Simulation summary

Within DD-r2SCANH with spin-orbit coupling, the cesium copper gallium phosphide Cs₂CuGaP₂ [P4₂/m] is found to have a computed band gap of 1.99 eV.

the cesium lithium niobium oxide CsLi₁₇Nb₁₈O₃₆ [Pm] was studied in hybrid DFT (HSE06), where its computed band gap equals 0.07 eV.

Within DFT (r2SCAN), the neodymium magnesium aluminum sulfide Nd₃MgAlS₇ [P6₃] (remark: 4f levels left out) is found to have a computed band gap of 2.91 eV.

Within r2SCAN+rVV10, Sn₃Ta₂NbSe₃S₃ [P6₃] is found to have a computed band gap of 0.00 eV.

Cu₃AsS₄ [R3m] was studied in hybrid DFT (HSE06), where its computed band gap equals 0.00 eV. Experiment gives Cu3AsS4 (Pmn21) a band gap of 1.24 eV.

Within DFT (r2SCAN), the strontium titanium vanadium oxide SrTiV₂O₈ [C2/m] is found to have a computed band gap of 2.71 eV.

Cs₈As₂Se₉ [P-1] was studied in HSE06+D3, where its computed band gap equals 2.22 eV.

Within G0W0 with spin-orbit coupling, the gold aluminum telluride AuAlTe₂ [I-42d] is found to have a computed band gap of 1.20 eV.

the thorium aluminum carbide ThAl₄C₄ [P2/m] was studied in hybrid DFT (HSE06), where its computed band gap equals 0.68 eV.

Within hybrid DFT (HSE06), AgCuHgSnS₄ [I-4] is found to have a computed band gap of 0.75 eV.

Within hybrid DFT (HSE06), Cs3TaO4 [Pnma] is found to have a computed band gap of 5.17 eV.

HfTiCN [R3m] was studied in DFT (r2SCAN), where its computed band gap equals 0.00 eV.